With r2SCAN meta-GGA, we obtain for orthorhombic Ga2SeTe2 (Imm2) (external pressure of 8 GPa) a lattice constant a of 3.956 Å, a lattice constant b of 11.75 Å, a lattice constant c of 5.434 Å, a density of 6.229 g/cm³, a mean distance to the nearest neighbour of 2.417 Å and a shortest distance from Te to its first shell of neighbours of 2.568 Å. With r2SCAN meta-GGA, we obtain for rhombohedral ZnO (R3m) (uniaxial [0001] strain of +1.5%) a lattice constant a of 3.221 Å, a lattice constant c of 23.93 Å, a density of 5.654 g/cm³, a mean distance to the nearest neighbour of 1.978 Å, a shortest distance from Zn to its first shell of neighbours of 1.978 Å and a longest distance from Zn to its first shell of neighbours of 1.988 Å. In the lab, unstrained ZnO (P63mc) shows a density of 5.61 g/cm³ (theoretical density). Calculations on α-VIr (Cmmm) (-1.5% uniaxial strain along [100]) with r2SCAN meta-GGA yield a lattice constant a of 5.657 Å, a lattice constant b of 6.779 Å, a lattice constant c of 2.817 Å, a density of 14.95 g/cm³, a mean distance to the nearest neighbour of 2.475 Å and a shortest distance from Ir to its first shell of neighbours of 2.638 Å. In the lab, VIr (Cmmm) shows a = 5.791, b = 6.756, c = 2.796 Å (diffraction, on the paper's own axes). Calculations on tetragonal Ag2ScBO4 (I-4) with r2SCAN meta-GGA yield a lattice constant a of 4.834 Å, a lattice constant c of 8.287 Å, a density of 5.755 g/cm³, a mean distance to the nearest neighbour of 1.768 Å, a shortest distance from B to its first shell of neighbours of 1.483 Å and a longest distance from B to its first shell of neighbours of 1.483 Å. With r2SCAN meta-GGA, we obtain for cubic VIr3 (Pm-3m) a lattice constant a of 3.809 Å, a density of 18.85 g/cm³ and a mean distance to the nearest neighbour of 2.694 Å. When it is measured, a = 3.81 Å (diffraction). With r2SCAN meta-GGA, we obtain for orthorhombic HfZr2TiO8 (Imm2) a lattice constant a of 6.777 Å, a lattice constant b of 6.779 Å, a lattice constant c of 6.353 Å, a density of 6.109 g/cm³ and a mean distance to the nearest neighbour of 2.018 Å. Calculations on trigonal CsAg3Se2 (P-3m1) with r2SCAN meta-GGA yield a lattice constant a of 5.928 Å, a lattice constant c of 6.683 Å, a density of 5.017 g/cm³ and a mean distance to the nearest neighbour of 2.712 Å. Calculations on monoclinic WO3 (P21/c) (at 5 GPa) with r2SCAN meta-GGA yield a lattice constant a of 7.406 Å, a lattice constant b of 7.224 Å, a lattice constant c of 10.15 Å, a density of 7.931 g/cm³, a longest distance from O to its first shell of neighbours of 1.987 Å and a change in volume of -9.819 %. In the lab, WO3 (P21/c) at ambient pressure shows a density of 7.16 g/cm³. In the lab, WO3 (monoclinic, P21/c) shows a = 7.297, b = 7.528, c = 7.68 Å (powder, P21/n setting, XRD Rietveld refinement, on the paper's own axes).